Simulation summary

Crystal  Space group  System  Method  Remark  Result  experiment
cinnabar CdTe  -  -  HSE06@PBE  -  computed band gap 0.84 eV  CdTe (phase not stated): band gap 1.44 eV (300 K, direct; zincblende and wurtzite not distinguished)
AgCrHfS₄  P2/m, no. 10  +0.8% uniaxial strain along [100]  DFT-PBEsol  -  longest distance from Hf to its first shell of neighbours 2.513 Å; mean transverse strain -0.234 %  -
Ta₃NbS₇Se  P3m1, no. 156  -  DFT-HSE06  -  computed band gap 0.00 eV  -
Na₂Mn₂AsSb  P4mm, no. 99  -1.2% uniaxial strain along [110]  DFT-PBE  -  net moment 0.00 μB/atom  -
BaCuVF₇  C2, no. 5  -  PBE+U  -  energy of formation -3.12 eV/atom  -
MnCoSn2O6  R3  -  rigid-ion Morse (force field)  -  volume 11.7 Å³/atom  -
MoSi2-type Cr₂Al  -  +2% uniaxial strain along [110], other dimensions held  DFT-PBE  without LO-TO splitting  top optical phonon 372 cm-1  -
SnGe2SiO8  C2/m  -  MS2  -  mean electron mass 0.25 m_e  -
Co₆PdGaN₂  P4/mmm, no. 123  +1.5% shear strain between [110] and [001]  DFT-PBEsol  -  density of states within about 0.2 eV of the Fermi level 1.097 states/eV per atom; spin polarisation near the Fermi level -53.45 %; largest spin moment on one atom 1.401 μB; energy relative to the unstrained cell 0.560 meV/atom; shear stress 1.165 GPa  -
3R-MoTe₂  R3m, no. 160  -  DFT (LDA)  -  lowest optical phonon at the zone centre (negative if imaginary) 121.5 cm⁻¹  -
SrZn₂Sb₂  P3̄m1, no. 164  at 2 GPa  DFT-PBEsol  -  volume 25.5 Å³/atom  SrZn2Sb2 (P-3m1) at ambient pressure: volume 27.06 Å³/atom (diffraction)
LiAgTa₂O₆  R3, no. 146  -1.5% biaxial strain in the (0001) plane, other dimensions held  DFT-PBEsol  doubtful  hole mass (harmonic mean over directions) 1.749 m_e  -
Co₃NiSi₈  Cmmm, no. 65  +2% uniaxial strain along [010], other dimensions held  MACE-MPA-0 (machine-learned potential)  -  energy relative to the unstrained cell 3.771 meV/atom; uniaxial stress, positive in tension 4.504 GPa  -
TaGe  I4̄m2, no. 119  -  LAK  -  density of states within about 0.2 eV of the Fermi level 0.507 states/eV per atom; mean Fermi velocity 6.944 10⁵ m/s  -
Ti2NbVSi4  Pmmm  +3% biaxial strain in the (001) plane, other dimensions held  PET-MAD-S 1.6 (machine-learned potential)  -  energy relative to the unstrained cell 21.56 meV/atom; mean in-plane stress, positive in tension 7.526 GPa  -
As₂O₃  P3̄m1, no. 164  -  revTPSS  -  hole mass (harmonic mean over directions) 0.834 m_e  -
In4PN3  P-43m  -  DFT (LDA)  -  energy of formation -0.03 eV/atom  -
C11b NbSi₂  I4/mmm, no. 139  -  PET-OMat-S (machine-learned potential)  without LO-TO splitting  top optical phonon 329 cm-1  -
Ti₂S₃O  Amm2, no. 38  -1.6% uniaxial strain along [010]  DFT-PBEsol  -  volume 16.0 Å³/atom  -
ScAlO₃  C2/m, no. 12  -0.8% biaxial strain in the (001) plane  DFT-PBEsol  -  energy relative to the unstrained cell 1.712 meV/atom; mean in-plane stress, positive in tension -2.756 GPa  -
NiAgCu₂  P2₁/m, no. 11  -1% biaxial strain in the (010) plane  DFT-PBEsol  -  volume 12.4 Å³/atom  -
Al₂Ge₂O₅  P3̄m1, no. 164  on the lattice of Sc2Ge2O5  DFT-r2SCAN  -  mean electron mass 0.29 m_e  -
ScSb  Fm-3m  on the lattice of ScSe  DFT-PBE  -  density of states within about 0.2 eV of the Fermi level 0.179 states/eV per atom; mean Fermi velocity 7.890 10⁵ m/s; shear modulus (Hill average) 49.12 GPa; Young's modulus (Hill average) 132.3 GPa; elastic constant C11 347.7 GPa; elastic constant C12 42.06 GPa  -
CuAlTi₂O₆  R3, no. 146  -  r2SCAN+D3(BJ)-ATM  doubtful  mean electron mass 3.16 m_e  -
MAX-phase V₂GaN  -  +1% uniaxial strain along [0001]  CHGNet 0.3.0 (machine-learned potential)  -  energy relative to the unstrained cell 0.294 meV/atom; uniaxial stress, positive in tension 0.809 GPa  -
ordered Mg₀.₅Zn₀.₅O  C2/m, no. 12  -  DFT-PBE  -  volume 9.9 Å³/atom  -
Ba₂ZrTiO₆  P4/mmm, no. 123  +2% biaxial strain in the (110) plane  rigid-ion Morse (force field)  -  energy relative to the unstrained cell 11.07 meV/atom; mean in-plane stress, positive in tension 6.213 GPa  -
ordered Ge₁.₅Si₁.₅N₄  C2, no. 5  on the lattice of Hf3Si3N8  HSE06@PBE  -  computed band gap 3.00 eV  -
ordered Si₀.₅Ge₀.₅  P2₁/m, no. 11  -  DFT (LDA)  without LO-TO splitting  top optical phonon 496 cm-1  Si0.5Ge0.5 (diamond-type random alloy, Fd-3m): highest zone-centre phonon 490 cm⁻¹ (film, 300 K, Raman scattering)
Pb₂AlNbO₆  P4/mmm, no. 123  +1.5% biaxial strain in the (001) plane, other dimensions held  DFT (LDA)  -  mean distance to the nearest neighbour 2.082 Å; shortest distance from Al to its first shell of neighbours 1.901 Å; longest distance from Al to its first shell of neighbours 1.987 Å  -
cubic SrTiO3  Pm-3m  started as Pmmm  SevenNet-l3i5 (machine-learned potential)  -  energy of formation -3.14 eV/atom  formation enthalpy -1672.4 kJ/mol (298 K)
Bi2S3  R-3m  -  PBE+D3(BJ)  -  hole mass (harmonic mean over directions) 0.339 m_e; shear modulus (Hill average) 24.20 GPa; Young's modulus (Hill average) 59.95 GPa; elastic constant C11 95.48 GPa; elastic constant C12 27.08 GPa  Bi2S3 (Pnma): Young's modulus 41.5 GPa